DFT results

* Cs2HAuI6 [I4/mmm]: PBEsol volume 39 Å^3/atom
* YAgGa [C2/m]: HSE06 volume 21 Å^3/atom
* Na2O [P6_3mc]: MACE-MPA-0 (machine-learned potential) volume 15 Å^3/atom; vs lab value: Na2O (Fm-3m): volume 14.25 Å³/atom (diffraction)
* Mn6C2O [P42/mnm]: r2SCAN volume 11 Å^3/atom